Calculated properties

compound; symmetry; case; lab value; functional; remark; result
monoclinic GeZr2TiO8; No. 12; on the lattice of HfZr2TiO8; -; PBEsol; -; "average nearest-neighbor distance 2.002 Å; mean distance between the germanium site and the 6 closest atoms 1.975 Å"
tetragonal HfZrN2; No. 129; -; -; PBE; -; bulk modulus 256 GPa
monoclinic WMo3S4Te4; No. 6; -; -; rev-vdW-DF2; -; E_form -0.57 eV per atom
hexagonal LiMgPt4; No. 174; -; -; SevenNet-0 (machine-learned potential); -; E_form -0.55 eV per atom
SbVTe4; -; sheet, +3% uniaxial strain in its plane, at right angles to a shortest lattice vector, other dimensions held; -; PBE; -; "electronic density of states near the Fermi level (within about 0.2 eV) 0.505 states/eV per atom; spin polarization near EF 29.21 %; largest on-site spin moment 1.300 μB; σ2D (uniaxial, tensile positive) 1.487 N/m"
SmFe9Zn2; P63/mmc; -; -; PBE; 4f levels left out; computed lowest unoccupied minus highest occupied band energy on the Brillouin-zone sampling grid (can exceed the band gap, 0 if smaller than 0.1 eV) 0.00 eV
rhombohedral Ba2MgB6O12; No. 148; at 4.5 GPa; Ba2MgB6O12 (R-3) at ambient pressure: a = 7.094, c = 16.721 Å (293 K, diffraction); PBE; -; "a-axis length 7.061 Å; unit-cell parameter c 16.30 Å; density 3.934 g/cm^3; average nearest-neighbor distance 1.520 Å; shortest O–neighbor distance in the first coordination shell 1.325 Å; maximum first-shell bond length around oxygen 1.415 Å"
antifluorite Na2Se; No. 225; +2% biaxial strain in the (110) plane; -; LDA; -; electron band mass 0.21 m_e
ZnSnO3; R32; -; -; PBE; -; mean atomic volume 11.9 Å^3/atom
trigonal HfSnS4; No. 164; -; -; PBE+D3(BJ); -; computed bandgap energy 0.90 eV
Zn3S2Se; I-4m2; -0.5% biaxial strain in the (001) plane; -; r2SCAN; -; "a-axis length 3.855 Å; unit-cell parameter c 16.54 Å; density 4.583 g/cm^3; average nearest-neighbor distance 2.356 Å; shortest Zn–neighbor distance in the first coordination shell 2.342 Å; maximum first-shell bond length around zinc 2.427 Å"
tetragonal Sb; No. 123; -; Sb (R-3m): volume 30.20 Å³/atom (diffraction); MACE-MPA-0 (machine-learned potential); -; mean atomic volume 30.0 Å^3/atom
trigonal Zn2SeTe; No. 156; -; -; PBE+U; -; electron band mass 0.10 m_e
cubic Cu2O; No. 224; +2% uniaxial strain along [111]; unstrained Cu2O (Pn-3m): band gap 2.17 eV (0 K, direct); PBE0; -; computed direct gap Eg,dir 2.591 eV
3C-AlN; -; +2% biaxial strain in the (111) plane; AlN (F-43m): highest zone-centre phonon 646 cm⁻¹ (film, infrared spectroscopic ellipsometry); r2SCAN; without LO-TO splitting; ω_max(Γ) 649 cm^-1
Sc2Se2Te; -; two-dimensional (2D) nanosheet; -; HSE03; doubtful; E_vac − E_VBM 5.77 eV